As measured, MnTe (P63/mmc) has a Debye temperature of 160 K (hexagonal). According to r2SCAN+rVV10, α-MnTe has an ω$_{max}$ of 187 1/cm, a highest zone-center longitudinal optical phonon frequency of 187 1/cm, a DOS-weighted average phonon frequency ω$_{av}$ of 112 1/cm, a Debye temperature from the mean phonon frequency of 214 K, a width of the widest forbidden frequency range between phonon bands of 0 1/cm and a phonon zero-point energy E$_{ZP}$ of 20.8 meV per atom. At the r2SCAN+rVV10 level, Ge$_{2}$TeSe (space group Pm) (remark: may be too low, without LO-TO splitting) shows an ω$_{max}$ of 204 1/cm. In the lab, GeSb4Te7 (P-3m1) shows a Debye temperature of 187.5 K (trigonal layered 147 phase, single crystal, calorimetric, heat capacity). According to r2SCAN+rVV10, hexagonal GeSb4Te7 (space group P-3m1) has an ω$_{max}$ of 174 1/cm, a DOS-weighted average phonon frequency ω$_{av}$ of 90 1/cm, a Debye temperature from the mean phonon frequency of 173 K, a width of the widest forbidden frequency range between phonon bands of 0 1/cm, a phonon zero-point energy E$_{ZP}$ of 16.8 meV per atom and a specific heat at constant volume at 298 K of 0.202 J/g·K. According to r2SCAN, SrGe$_{2}$B$_{2}$O$_{8}$ (space group Pnma) has an ω$_{max}$ of 1138 1/cm, a highest zone-center longitudinal optical phonon frequency of 1138 1/cm, a DOS-weighted average phonon frequency ω$_{av}$ of 507 1/cm, a Debye temperature from the mean phonon frequency of 972 K, a width of the widest forbidden frequency range between phonon bands of 45 1/cm and a phonon zero-point energy E$_{ZP}$ of 94.2 meV per atom. At the r2SCAN+U level, FeSO$_{3}$ (space group R$\bar{3}$) shows an ω$_{max}$ of 992 1/cm, a highest zone-center longitudinal optical phonon frequency of 986 1/cm, a DOS-weighted average phonon frequency ω$_{av}$ of 411 1/cm, a Debye temperature from the mean phonon frequency of 788 K, a width of the widest forbidden frequency range between phonon bands of 167 1/cm and a phonon zero-point energy E$_{ZP}$ of 76.4 meV per atom. According to r2SCAN, sulvanite-type TaCu$_{3}$S$_{4}$ has an ω$_{max}$ of 422 1/cm, a highest zone-center longitudinal optical phonon frequency of 422 1/cm, a DOS-weighted average phonon frequency ω$_{av}$ of 205 1/cm, a Debye temperature from the mean phonon frequency of 394 K, a width of the widest forbidden frequency range between phonon bands of 143 1/cm and a phonon zero-point energy E$_{ZP}$ of 38.2 meV per atom. At the r2SCAN level, Ba2Y(BO3)2Cl (space group P21/m) shows an ω$_{max}$ of 1422 1/cm, a highest zone-center longitudinal optical phonon frequency of 1399 1/cm, a DOS-weighted average phonon frequency ω$_{av}$ of 422 1/cm, a Debye temperature from the mean phonon frequency of 810 K, a width of the widest forbidden frequency range between phonon bands of 214 1/cm and a phonon zero-point energy E$_{ZP}$ of 78.5 meV per atom. According to r2SCAN, Nb10Si6C (space group P-31m) has an ω$_{max}$ of 569 1/cm, a DOS-weighted average phonon frequency ω$_{av}$ of 262 1/cm, a Debye temperature from the mean phonon frequency of 503 K, a width of the widest forbidden frequency range between phonon bands of 122 1/cm, a phonon zero-point energy E$_{ZP}$ of 48.8 meV per atom and a specific heat at constant volume at 298 K of 0.329 J/g·K. At the r2SCAN level, GaFe$_{3}$Ge$_{2}$ (space group P6/mmm) shows an ω$_{max}$ of 321 1/cm, a DOS-weighted average phonon frequency ω$_{av}$ of 201 1/cm, a Debye temperature from the mean phonon frequency of 385 K, a width of the widest forbidden frequency range between phonon bands of 0 1/cm, a phonon zero-point energy E$_{ZP}$ of 37.4 meV per atom and a specific heat at constant volume at 298 K of 0.359 J/g·K. According to r2SCAN, PtCuY$_{2}$Ba$_{2}$O$_{8}$ (space group Pnma) has an ω$_{max}$ of 683 1/cm, a highest zone-center longitudinal optical phonon frequency of 681 1/cm, a DOS-weighted average phonon frequency ω$_{av}$ of 290 1/cm, a Debye temperature from the mean phonon frequency of 557 K, a width of the widest forbidden frequency range between phonon bands of 14 1/cm and a phonon zero-point energy E$_{ZP}$ of 54.0 meV per atom. Measurements on CuGe2P3 (alloy, F-43m) find a Debye temperature of 429 K (from elastic constants, quoted from the elastic-constant study of Tu Hailing et al.). According to r2SCAN, CuGe$_{2}$P$_{3}$ (space group Cc) has an ω$_{max}$ of 405 1/cm, a highest zone-center longitudinal optical phonon frequency of 405 1/cm, a DOS-weighted average phonon frequency ω$_{av}$ of 247 1/cm, a Debye temperature from the mean phonon frequency of 475 K, a width of the widest forbidden frequency range between phonon bands of 91 1/cm and a phonon zero-point energy E$_{ZP}$ of 46.0 meV per atom. According to r2SCAN, NaK$_{3}$P$_{2}$O$_{6}$F$_{2}$ (space group P$\bar{3}$m1) has an ω$_{max}$ of 1223 1/cm and a highest zone-center longitudinal optical phonon frequency of 1223 1/cm. At the r2SCAN level, CdK$_{2}$P$_{2}$O$_{7}$ (space group C2/c) shows an ω$_{max}$ of 1228 1/cm, a highest zone-center longitudinal optical phonon frequency of 1228 1/cm, a DOS-weighted average phonon frequency ω$_{av}$ of 424 1/cm, a Debye temperature from the mean phonon frequency of 814 K, a width of the widest forbidden frequency range between phonon bands of 136 1/cm and a phonon zero-point energy E$_{ZP}$ of 78.9 meV per atom. At the r2SCAN level, WBiO$_{4}$F (space group C2/m) shows an ω$_{max}$ of 994 1/cm, a highest zone-center longitudinal optical phonon frequency of 993 1/cm, a DOS-weighted average phonon frequency ω$_{av}$ of 319 1/cm, a Debye temperature from the mean phonon frequency of 611 K, a width of the widest forbidden frequency range between phonon bands of 326 1/cm and a phonon zero-point energy E$_{ZP}$ of 59.2 meV per atom. At the r2SCAN+U level, BiFeB$_{2}$O$_{6}$ (space group R$\bar{3}$) shows an ω$_{max}$ of 1336 1/cm, a highest zone-center longitudinal optical phonon frequency of 1329 1/cm, a DOS-weighted average phonon frequency ω$_{av}$ of 498 1/cm, a Debye temperature from the mean phonon frequency of 955 K, a width of the widest forbidden frequency range between phonon bands of 262 1/cm and a phonon zero-point energy E$_{ZP}$ of 92.6 meV per atom. At the r2SCAN+rVV10 level, C$_{4}$H$_{13}$NO$_{6}$P$_{2}$Zn (space group P$\bar{1}$) shows an ω$_{max}$ of 3382 1/cm, a highest zone-center longitudinal optical phonon frequency of 3382 1/cm, a DOS-weighted average phonon frequency ω$_{av}$ of 1112 1/cm, a Debye temperature from the mean phonon frequency of 2133 K, a width of the widest forbidden frequency range between phonon bands of 1234 1/cm and a phonon zero-point energy E$_{ZP}$ of 206.8 meV per atom. According to r2SCAN+rVV10, Ca$_{3}$BaTe$_{4}$ (space group P6$_{3}$/mmc) has an ω$_{max}$ of 219 1/cm, a DOS-weighted average phonon frequency ω$_{av}$ of 115 1/cm, a Debye temperature from the mean phonon frequency of 220 K, a width of the widest forbidden frequency range between phonon bands of 0 1/cm, a phonon zero-point energy E$_{ZP}$ of 21.3 meV per atom and a specific heat at constant volume at 298 K of 0.252 J/g·K. At the r2SCAN level, Sc$_{5}$AgS$_{8}$ (space group F$\bar{4}$3m) shows an ω$_{max}$ of 401 1/cm, a highest zone-center longitudinal optical phonon frequency of 401 1/cm, a DOS-weighted average phonon frequency ω$_{av}$ of 216 1/cm, a Debye temperature from the mean phonon frequency of 415 K, a width of the widest forbidden frequency range between phonon bands of 20 1/cm and a phonon zero-point energy E$_{ZP}$ of 40.2 meV per atom. According to r2SCAN+rVV10, HgGeS (space group P3m1) has an ω$_{max}$ of 386 1/cm, a highest zone-center longitudinal optical phonon frequency of 386 1/cm, a DOS-weighted average phonon frequency ω$_{av}$ of 135 1/cm, a Debye temperature from the mean phonon frequency of 260 K, a width of the widest forbidden frequency range between phonon bands of 104 1/cm and a phonon zero-point energy E$_{ZP}$ of 25.2 meV per atom. At the r2SCAN level, NbBaSbO$_{6}$ (space group P$\bar{3}$1c) shows an ω$_{max}$ of 724 1/cm, a DOS-weighted average phonon frequency ω$_{av}$ of 353 1/cm, a Debye temperature from the mean phonon frequency of 678 K, a width of the widest forbidden frequency range between phonon bands of 76 1/cm, a phonon zero-point energy E$_{ZP}$ of 65.7 meV per atom and a specific heat at constant volume at 298 K of 0.381 J/g·K. At the r2SCAN level, Zn$_{23}$Tm$_{6}$ (space group Fm$\bar{3}$m) shows an ω$_{max}$ of 240 1/cm, a DOS-weighted average phonon frequency ω$_{av}$ of 133 1/cm, a Debye temperature from the mean phonon frequency of 254 K, a width of the widest forbidden frequency range between phonon bands of 0 1/cm, a phonon zero-point energy E$_{ZP}$ of 24.7 meV per atom and a specific heat at constant volume at 298 K of 0.277 J/g·K. According to r2SCAN, wurtzite CdO (remark: may be too low, without LO-TO splitting) has an ω$_{max}$ of 478 1/cm. At the r2SCAN level, SnZn$_{2}$SiN$_{4}$ (space group Pmn2$_{1}$) shows an ω$_{max}$ of 893 1/cm, a highest zone-center longitudinal optical phonon frequency of 893 1/cm, a DOS-weighted average phonon frequency ω$_{av}$ of 428 1/cm, a Debye temperature from the mean phonon frequency of 821 K, a width of the widest forbidden frequency range between phonon bands of 93 1/cm and a phonon zero-point energy E$_{ZP}$ of 79.6 meV per atom. According to r2SCAN+U+rVV10, N$_{2}$H$_{7}$VO$_{5}$P (space group P2$_{1}$) has an ω$_{max}$ of 3502 1/cm, a highest zone-center longitudinal optical phonon frequency of 3502 1/cm, a DOS-weighted average phonon frequency ω$_{av}$ of 1054 1/cm, a Debye temperature from the mean phonon frequency of 2021 K, a width of the widest forbidden frequency range between phonon bands of 1323 1/cm and a phonon zero-point energy E$_{ZP}$ of 195.9 meV per atom.